Calculated properties

Formula; Symmetry; Theory; Result; observed
Ga2AgCuV4; Pm; HSE; volume 13.9 Å³/atom; -
Ni2AgCuIn2; P3m1; r²SCAN; density of states within about 0.2 eV of the Fermi level 0.444 states/eV per atom; -
Al5NPAs3; Imm2; GFN1-xTB (tight binding); bulk modulus 71 GPa; -
Ru3WCu2Ti2; P4mm; SevenNet-0 (machine-learned potential); energy of formation -0.17 eV/atom; -
Mg3STe2; P3m1; HSE; calculated smallest direct gap 2.477 eV; -
BiTaSrO6; P312; r²SCAN; hole mass (harmonic mean over directions) 4.974 m_e; -
spinel TiS2; -; r²SCAN; energy of formation -1.50 eV/atom; TiS2 (P-3m1): formation enthalpy -407 kJ/mol (powder, thermochemical tables of Kubaschewski et al.)
InCu6Ge; P4/mmm; rMS-RPBEl; density of states within about 0.2 eV of the Fermi level 0.292 states/eV per atom; -